First-principles data

Calculations on Ba2NbSnO6 in P4/mmm, #123 ((001)-plane biaxial strain: +0.75%) with MACE-MPA-0 (machine-learned potential) yield an energy relative to the unstrained structure of 1.272 meV per atom and a ⟨σ∥⟩ (tension positive) of 1.811 GPa.
With r2SCAN meta-GGA, we obtain for MgSnGe2N4 in Cm, #8 (at a pressure of 10 GPa) an average volume per atom of 12.4 A^3/atom.
Experiment gives Ga4PAs3 (alloy, F-43m) a band gap of 1.72 eV (film, photoluminescence). Calculations on Ga4PAs3 in P3m1, #156 (at a pressure of 1.5 GPa) with TASK yield a theoretical bandgap energy of 1.58 eV.
With PBE+D3(BJ), we obtain for RbPb2I5 in I4/mcm (+2.25% biaxial strain in the (110) plane) an average volume per atom of 40.4 A^3/atom.
With RPBE, we obtain for Al2PSb in R3m, #160 (at a pressure of 0.5 GPa) an average volume per atom of 25.6 A^3/atom.
Calculations on HfW2TiO8 in Cmm2, #35 ((001)-plane biaxial strain: +0.75%) with revPBE yield an average volume per atom of 11.9 A^3/atom.
Calculations on Au3Ge in Fm-3m (at 10 GPa) with r2SCAN meta-GGA yield an average volume per atom of 16.7 A^3/atom.
With CHGNet 0.3.0 (machine-learned potential), we obtain for NaMnVF6 in P4_2nm, #102 ((001)-plane biaxial strain: +0.5%) an energy relative to the unstrained structure of 0.161 meV per atom and a ⟨σ∥⟩ (tension positive) of 0.374 GPa.
Calculations on Ge4Si in Imma, #74 ((001)-plane biaxial strain: +3%) with PET-OMat-S (machine-learned potential) yield an average volume per atom of 23.9 A^3/atom.
Experiment gives SiO2 (phase not stated) a band gap of 8.8 eV (approximate value). Calculations on β-tridymite SiO2 in P6_3/mmc, #194 with rVV10 yield a theoretical bandgap energy of 4.99 eV.
In the lab, unstrained Si (orthorhombic o-Si24 (CAS zeolite type), Cmcm) shows a band gap of 1.3 eV (quasidirect, approximate). With HSE06@PBE, we obtain for open-framework Si (Si24) in Cmcm, #63 (ε_[010] = -1.2%, uniaxial) a theoretical bandgap energy of 0.98 eV.
With DFT (PBEsol), we obtain for beta-Ga2Se3 in Cc, #9 ((001) in-plane biaxial strain of -2.25%, no out-of-plane cell relaxation) an average nearest-neighbor distance ⟨dNN⟩ of 2.389 Å, a minimum first-shell coordination distance d_min of Se of 2.346 Å and a largest Se–ligand distance in the first coordination shell of 2.462 Å.
With optB88-vdW, we obtain for MgCo6Ge3Si3 in P-6m2, #187 a DOS within ~0.4 eV of EF of 0.522 states/eV per atom.
With CHGNet 0.3.0 (machine-learned potential), we obtain for Ca2NI in R-3m, #166 (under uniaxial strain of -3% in the [11-20] direction, other dimensions fixed) an energy relative to the unstrained structure of 8.165 meV per atom and a uniaxial normal stress (compression negative) of -3.722 GPa.
Calculations on TiTaC2 in Pmmn, #59 (under uniaxial strain of +2.4% in the [100] direction, other dimensions fixed) with DFT-LDA yield a DOS within ~0.2 eV of EF of 0.310 states/eV per atom.
Calculations on InGaTe2 in R3m, #160 with PBE+D4 (remark: doubtful: the gap is so narrow that the bands may be crossed or inverted) yield a theoretical bandgap energy of 0.05 eV.